Computed values

Formula & Space group & Case & Functional & Volume [Å³ per atom] & experiment \\
\hline
monoclinic Ba$_2$Ir$_3$O$_8$ & C2/m & (001) in-plane biaxial strain of +2.4% & MACE-MPA-0 (machine-learned potential) & 15.9 & - \\
27H-SiC & P3m1 & -0.5% biaxial strain in the (0001) plane & r2SCAN & 10.2 & unstrained SiC (24-layer polytype, R3m): volume 10.37 Å³/atom (diffraction) \\
Sc6RuSe2 & P-62m & - & PBEsol & 19.4 & - \\
NbMoIr2Co4 & Amm2 & - & SevenNet-0 (machine-learned potential) & 13.1 & - \\
InBi & P-6m2 & -2% uniaxial strain along [0001] & HSE06 & 28.8 & unstrained InBi (P4/nmm): volume 29.88 Å³/atom (diffraction) \\
orthorhombic Cu$_3$AsS$_2$Se$_2$ & Fmm2 & (100) in-plane biaxial strain of +2.4% & CHGNet 0.3.0 (machine-learned potential) & 20.3 & - \\
orthorhombic NbGa & Pnma & - & HISS & 16.3 & - \\
rhombohedral GaSiP & R3m & - & SCAN & 20.1 & - \\
cubic perovskite LaTiO$_3$ & - & - & revTPSS & 12.2 & volume 12.05 Å³/atom (diffraction) \\
triclinic C$_{26}$H$_{26}$S$_2$ & P$\bar{1}$ & under an applied pressure of 2 GPa & r2SCAN+D3(BJ) & 8.0 & C26H26S2 (P-1) at ambient pressure: volume 9.44 Å³/atom (120 K, diffraction) \\
triclinic NaAuI$_6$ & P$\bar{1}$ & - & r2SCAN & 45.2 & - \\
orthorhombic ZrNb$_2$C$_2$ & Immm & - & HSE06 & 13.9 & - \\
tetragonal Fe$_3$CoPtNi & P4mm & - & AM05 & 11.7 & - \\
monoclinic In$_3$Ga$_4$SbAs$_6$ & Cm & - & GFN1-xTB (tight binding) & 25.1 & - \\
cubic Li$_6$Bi$_2$SC$_4$O$_{16}$ & Fd$\bar{3}$ & - & PBEsol & 11.0 & - \\
trigonal Ca$_2$PbCl$_6$ & P$\bar{3}$1m & - & PBEsol+D3(BJ) & 26.6 & - \\